Simulation summary

W$_3$GeSi$_2$ (space group P4/mmm) / DFT (PBEsol) (remark: without LO-TO splitting) / ω$_{max}$(Γ): 284 1/cm
CoPdAu$_2$In (space group P3m1) / SCAN (remark: not the ground state) / electronic density of states near the Fermi level (within about 0.2 eV): 0.452 states/eV per atom / near-E$_F$ spin polarization: -23.29 % / largest local magnetic moment (spin contribution): 2.056 Bohr magnetons
Pd$_7$Pb (space group I4/mmm) / GFN1-xTB (tight binding) / VRH shear modulus G: 30.01 GPa / Hill-averaged Young's modulus: 84.14 GPa / stiffness matrix element C11: 161.9 GPa / stiffness matrix element C12: 132.2 GPa / stiffness matrix element C13: 132.1 GPa / stiffness matrix element C33: 168.8 GPa
H$_2$CdO$_2$ (space group Cm), +1% biaxial strain parallel to (001) / GW (G₀W₀@PBEsol) / calculated band gap: 3.33 eV [measured: H2CdO2 (P-3m1): band gap = 4.45 eV (nanostructure, 40 nm, optical absorption)]